r2SCAN+rVV10 run on La4IrPtSe2 (lanthanum iridium platinum selenide) [P2/m, no. 10] finished: G-modulus = 28.4 GPa, modulus of elasticity = 75.6 GPa, Poisson's ratio ν = 0.33, ρ = 8.21 g cm⁻³, bulk modulus under hydrostatic loading = 73.5 GPa, elastic anisotropy index Aᵁ = 0.63
DFT (r2SCAN) run on In1 O6 Sb1 Zn2 [R3, no. 146] finished: G-modulus = 73.7 GPa, modulus of elasticity = 195 GPa, Poisson's ratio ν = 0.32, ρ = 6.79 g cm⁻³, bulk modulus under hydrostatic loading = 182 GPa, elastic anisotropy index Aᵁ = 0.14
DFT (r2SCAN) run on Ba3Ir4Ge16 (barium iridium germanide) [I4/mmm, no. 139] finished: G-modulus = 30.1 GPa, modulus of elasticity = 81.5 GPa, Poisson's ratio ν = 0.35, ρ = 8.09 g cm⁻³, bulk modulus under hydrostatic loading = 92.3 GPa, elastic anisotropy index Aᵁ = 0.35
r2SCAN+U run on Li2 Mn1 O7 P2 [P2_1/c, no. 14] finished: G-modulus = 39.9 GPa, modulus of elasticity = 102 GPa, Poisson's ratio ν = 0.28, ρ = 3.03 g cm⁻³, bulk modulus under hydrostatic loading = 76.4 GPa, elastic anisotropy index Aᵁ = 0.11
r2SCAN+rVV10 run on Ba-Y-In-Bi compound Ba2YIn2Bi4 [C2/m, no. 12] finished: G-modulus = 13.1 GPa, modulus of elasticity = 34.8 GPa, Poisson's ratio ν = 0.33, ρ = 7.59 g cm⁻³, bulk modulus under hydrostatic loading = 32.1 GPa, elastic anisotropy index Aᵁ = 2.3
r2SCAN+rVV10 run on NbV2S6 (niobium vanadium sulfide) [C2/m, no. 12] finished: G-modulus = 22.3 GPa, modulus of elasticity = 55.3 GPa, Poisson's ratio ν = 0.24, ρ = 3.76 g cm⁻³, bulk modulus under hydrostatic loading = 31.7 GPa, elastic anisotropy index Aᵁ = 6.9
r2SCAN+U run on Cd1 O10 P2 V2 [Fdd2, no. 43] finished: G-modulus = 72.5 GPa, modulus of elasticity = 184 GPa, Poisson's ratio ν = 0.27, ρ = 4.41 g cm⁻³, bulk modulus under hydrostatic loading = 129 GPa, elastic anisotropy index Aᵁ = 0.20
r2SCAN+rVV10 run on K2CuNbSe4 (potassium copper niobium selenide) [Fddd, no. 70] finished: G-modulus = 10.2 GPa, modulus of elasticity = 26.7 GPa, Poisson's ratio ν = 0.31, ρ = 4.02 g cm⁻³, bulk modulus under hydrostatic loading = 21.4 GPa, elastic anisotropy index Aᵁ = 2.1
r2SCAN+rVV10 run on RuBr3 (ruthenium bromide) [P6_3/mcm, no. 193] finished: G-modulus = 10.6 GPa, modulus of elasticity = 27.2 GPa, Poisson's ratio ν = 0.28, ρ = 5.43 g cm⁻³, bulk modulus under hydrostatic loading = 18.2 GPa, elastic anisotropy index Aᵁ = 2.4 [experiment: density 5.3 g/cm³ (hexagonal); RuBr3 (alpha, rhombohedral honeycomb layered, R-3): bulk modulus 19.8 GPa (300 K, high-pressure synchrotron powder XRD)]
DFT (r2SCAN) run on HfZrGa2 [I-4m2] finished: G-modulus = 84.8 GPa, modulus of elasticity = 208 GPa, Poisson's ratio ν = 0.23, ρ = 9.03 g cm⁻³, bulk modulus under hydrostatic loading = 128 GPa, elastic anisotropy index Aᵁ = 0.51
r2SCAN+rVV10 run on MgSn3Se4 (magnesium tin selenide) [R-3m, no. 166] finished: G-modulus = 30.7 GPa, modulus of elasticity = 78.3 GPa, Poisson's ratio ν = 0.28, ρ = 5.69 g cm⁻³, bulk modulus under hydrostatic loading = 58.3 GPa, elastic anisotropy index Aᵁ = 1.0
DFT (r2SCAN) run on W-Ni-Pt compound WNiPt6 [I4/mmm, no. 139] finished: G-modulus = 84.5 GPa, modulus of elasticity = 230 GPa, Poisson's ratio ν = 0.36, ρ = 19.9 g cm⁻³, bulk modulus under hydrostatic loading = 271 GPa, elastic anisotropy index Aᵁ = 0.44